DFT results

compound & symmetry & case & theory & calculated band gap [eV] & experiment \\
\hline
NdAgIn$_3$ & I4mm & - & HSE06 & 0.00 & - \\
Ta$_2$Al$_3$ & I4/mmm & - & HSE06 & 0.00 & - \\
Fe3Cu5 & P2/m & - & HSE06 & 0.00 & - \\
NaCaLaBr$_6$ & P3 & - & PBEsol & 3.35 & - \\
Ta$_4$Ir$_5$Sb$_5$ & I$\bar{4}$ & - & PBEsol & 0.88 & - \\
InGa$_3$N$_4$ & R3m & - & r2SCAN & 0.91 & In0.25Ga0.75N (alloy, wurtzite, P63mc): band gap = 2.71 eV (film, spectroscopic ellipsometry) \\
TaRhCoZn & F-43m & +3.6% biaxial strain in the (110) plane & TM & 0.00 & - \\
CHI$_3$ & P6$_3$ & pressure: 3 GPa & HSE06+D3 & 2.76 & - \\
SnH$_2$F$_2$ & C2/c & - & HSE06+D3(BJ) & 6.48 & - \\
TaSn$_2$S$_4$Se$_2$ & C2/m & - & rVV10 & 0.00 & - \\
CdCN$_2$ & R$\bar{3}$m & ε$_{biax}$ = -1.6% in the (0001) plane & ωB97X & 8.42 & - \\
Hf$_5$Bi$_4$ & I4/m & (001) biaxial strain, ε$_∥$ = +1.6%, ε$_⊥$ = 0 & r2SCAN & 0.00 & - \\
Cs$_2$TlAlCl$_6$ & Fm$\bar{3}$m & ε$_{biax}$ = -0.75% in the (111) plane & TASK & 5.74 & - \\
Nb$_6$GaSn & Pm$\bar{3}$ & - & HSE06 & 0.00 & - \\
MgPd$_5$Sn & P4/mmm & - & HISS & 0.00 & - \\
3R-Ta$_2$CS$_2$ & R$\bar{3}$m & (0001) biaxial strain, ε$_∥$ = +3%, ε$_⊥$ = 0 & HSE06+D3(BJ) & 0.00 & - \\